DFT results

1T-tin disulfide, under biaxial strain of +1% in the (0001) plane by r2SCAN+D3(BJ) => directionally averaged hole effective mass (harmonic mean) 0.583 mₑ, total energy per atom referenced to zero strain 2.294 meV per atom, average in-plane stress (tensile positive) 1.586 GPa
zinc selenide by GGA-PBEsol => directionally averaged hole effective mass (harmonic mean) 0.220 mₑ; vs measured: hole mass 0.6 m_e (density-of-states)
Ga₂AlN₃ in I-4m2, tetragonal, keeping the In₂AlN₃ lattice by GGA-PBE => directionally averaged hole effective mass (harmonic mean) 0.246 mₑ
InI in Cmcm, at 3 GPa by DFT-LDA => directionally averaged hole effective mass (harmonic mean) 0.095 mₑ
GaBNP in P3m1, +1.5% biaxial strain in the (0001) plane by GGA-PBE => directionally averaged hole effective mass (harmonic mean) 0.390 mₑ
antifluorite sodium telluride by GGA-PBEsol => directionally averaged hole effective mass (harmonic mean) 0.618 mₑ, isotropic shear modulus μ (Hill approximation) 11.32 GPa, VRH Young's modulus 28.59 GPa, C11 34.20 GPa, C12 13.09 GPa
LiBaAs in P-6m2, hexagonal, at 1.5 GPa by WC => directionally averaged hole effective mass (harmonic mean) 0.123 mₑ
cadmium thioaluminate in Fd-3m, cubic, keeping the ZnAl₂S₄ lattice by DFT-LDA => directionally averaged hole effective mass (harmonic mean) 0.596 mₑ
rock-salt CaS in Fm-3m, at 3 GPa by GGA-PBEsol => directionally averaged hole effective mass (harmonic mean) 0.457 mₑ, isotropic shear modulus μ (Hill approximation) 45.95 GPa, VRH Young's modulus 114.1 GPa, C11 169.4 GPa, C12 25.88 GPa
indium phosphide, uniaxial strain ∥ [111]: -1.2% by GGA-PBEsol => directionally averaged hole effective mass (harmonic mean) 0.116 mₑ, isotropic shear modulus μ (Hill approximation) 31.99 GPa, VRH Young's modulus 83.04 GPa, total energy per atom referenced to zero strain 1.213 meV per atom, applied uniaxial stress (σ > 0 for tension) -1.265 GPa; vs measured: unstrained InP (F-43m): hole mass 0.4 m_e (298 K), shear modulus 34.3 GPa (isotropic average of measured elastic constants); unstrained InP (zincblende, F-43m): Young's modulus 92 GPa (single crystal, 300 K, any direction within (111) plane, derived from measured elastic constants, ultrasound velocity)
calcite-type magnesium carbonate, under biaxial strain of -1% in the (0001) plane by PBE+D4 => directionally averaged hole effective mass (harmonic mean) 3.187 mₑ, total energy per atom referenced to zero strain 1.622 meV per atom, average in-plane stress (tensile positive) -2.794 GPa
GaBPSb in P3m1, trigonal, under biaxial strain of +2% in the (0001) plane by GLLB-SC => directionally averaged hole effective mass (harmonic mean) 0.219 mₑ